- monoclinic LiInSeS [C2/m, monoclinic]: r2SCAN+rVV10 density ρ 4.05 g/cc, energy relative to competing phases 50 meV atom⁻¹, atomisation energy per atom 3.54 eV atom⁻¹
- 3C-BaRuO3: r2SCAN V/N 12.9 A^3/atom [observed: BaRuO3 (R-3m): volume 13.78 Å³/atom (diffraction)]
- orthorhombic ZrGa [Cmcm, orthorhombic], (131) facet: r2SCAN surface energy 1.96 J m⁻²
- orthorhombic PdAg3 [Cmmm, orthorhombic], (201) facet, sites: 1: RPA, on RPBE's structures H adsorption energy (RPA) -0.15 eV
- orthorhombic CsAgHfSe2S [Pnma, orthorhombic]: r2SCAN+rVV10 V/N 27.0 A^3/atom
- Ti10Nb2Mo4N15 [I4/mmm]: r2SCAN bulk elastic modulus 312 GPa
- monoclinic TaW2Co2NiB3 [P21/c, monoclinic], (001) facet, nonmagnetic calculation: LDA surface energy 4.06 J m⁻²
- hexagonal Sc2ZrPb3B4 [P-6m2, hexagonal]: r2SCAN density ρ 8.43 g/cc, electronic DOS g(E_F) 0.308 per eV per atom
- Sc3O4F [C2/m]: r2SCAN calculated bandgap energy 4.90 eV
- SrCdB2O5 [C2/c], (221) surface: r2SCAN surface energy 0.76 J m⁻²
- Zr8C6Bi5 [P2/m]: r2SCAN density ρ 8.19 g/cc, energy relative to competing phases 66 meV atom⁻¹, atomisation energy per atom 6.12 eV atom⁻¹
- orthorhombic AlZr3Si2Se3 [Pmmn, orthorhombic]: r2SCAN density ρ 5.78 g/cc, energy relative to competing phases 27 meV atom⁻¹, atomisation energy per atom 5.32 eV atom⁻¹, electronic DOS g(E_F) 0.21 per eV per atom
- triclinic Cu3ZnGa2Si5AsP12 [P1, triclinic], neutral Cu vacancy, copper chemical potential at its upper limit: r2SCAN ΔE_f 1.25 eV
- triclinic Ba15Sr7GdCrAs16 [P1, triclinic]: a learned potential, harmonic, on a structure that the potential relaxed and DFT didn't wavenumber of the lowest-lying q = 0 optical phonon computed with an ML potential (negative for an unstable mode) 19 cm-1, maximum phonon frequency at Γ from a machine-learned interatomic potential (no NAC) 186 cm-1, lowest phonon frequency at cell-doubling wavevectors from a machine-learning potential (negative if imaginary) 4 cm-1, wavenumber of the largest imaginary mode from a machine-learned force field (written as negative, 0 if absent) 0 cm-1, maximum phonon frequency (machine-learning potential) 193 cm-1, average vibrational frequency calculated with a machine-learned force field 103 cm-1
- orthorhombic CuAu6Al2 [Fmmm, orthorhombic]: r2SCAN elastic shear modulus 22 GPa, elastic modulus 62 GPa
- orthorhombic Gd2ZrO5 [Cmcm, orthorhombic], (110) facet: band alignment (HSE06, as a correction to r2SCAN) (remark: about 0.5 eV less on a face of like energy) hole barrier height Φ_h from cubic-phase SiC (HSE06) 0.05 eV, lowest carrier injection barrier from cubic-phase SiC calculated with HSE06 for the lowest-energy facet 0.05 eV